Calculated properties

AlGa3N4 in Cm by LDA -> volume per atom 11.0 Å3/atom
Cd3MgS2Se2 in R-3m by MACE-MPA-0 (machine-learned potential) -> volume per atom 21.6 Å3/atom
U3Si (triuranium silicide) in I4/mcm, under biaxial strain of +1.6% in the (100) plane by GGA-PBEsol -> volume per atom 18.8 Å3/atom [measured: unstrained U3Si (I4/mcm): volume = 19.77 Å³/atom (diffraction)]
LaCoO3 in R-3c, -0.5% biaxial strain in the (0001) plane by MS2 -> volume per atom 10.9 Å3/atom [measured: unstrained LaCoO3 (Pm-3m): volume = 11.15 Å³/atom (diffraction)]
NbZr3Sb2As2 in P-6m2 by r²SCAN -> volume per atom 21.8 Å3/atom
IrCu6 in R-3m, -1% uniaxial strain along [0001] by r²SCAN -> volume per atom 12.0 Å3/atom
AlCuCo in I4mm by revTPSS -> volume per atom 11.5 Å3/atom
Ru8Ta in I4/mmm by GFN1-xTB (tight binding) -> volume per atom 14.0 Å3/atom
HgCd2ZnLa4Si4 in C2 by PET-OMAD-S (machine-learned potential) -> volume per atom 23.4 Å3/atom
BiZnNaSb in I4/mmm by GGA-PBEsol -> volume per atom 26.5 Å3/atom
Ag2Mg2Sr3Sb4 in P-3m1 by PET-MAD-S 1.6 (machine-learned potential) -> volume per atom 29.4 Å3/atom
Ba4AgAu2Bi in R3m, R3m order with 50% unlike pairs by GGA-PBEsol -> volume per atom 32.5 Å3/atom
Co2Gd2B3C in P1 by GGA-PBEsol -> volume per atom 12.9 Å3/atom
Zr2La2S7 in Fd-3m by GGA-PBEsol -> volume per atom 24.1 Å3/atom
Ti5Ni3 in P4/mmm by MEAM (force field) -> volume per atom 14.2 Å3/atom
Mo5W4Nb in P4/mmm by GGA-PBEsol -> volume per atom 15.6 Å3/atom
Ca3YPt4 in I4/mmm, +1.5% uniaxial strain along [001] by HSE -> volume per atom 21.3 Å3/atom
Sc3Co2Ga in P4/mmm, spins alternating (100) planes by BEEF-vdW -> volume per atom 16.5 Å3/atom
Nb4O5 in P42/nmc by r²SCAN -> volume per atom 11.9 Å3/atom [measured: volume = 11.83 Å³/atom (diffraction)]
NbCuO3 in P21/c by LDA -> volume per atom 10.6 Å3/atom [measured: NbCuO3 (C2/m): volume = 13.54 Å³/atom (diffraction)]
GaZn2AgS2Se2 in Cm by HSE -> volume per atom 22.5 Å3/atom
Ga3Zn4CuY2 in P-4m2, under biaxial strain of -1% in the (100) plane by GGA-PBEsol -> volume per atom 17.0 Å3/atom
PdBa2O2F2 in I4/mmm by r²SCAN -> volume per atom 17.3 Å3/atom [measured: volume = 17.19 Å³/atom (diffraction)]
C12H8AuN5O3 in C2 by SevenNet-l3i5+D3(BJ) (machine-learned potential) -> volume per atom 10.7 Å3/atom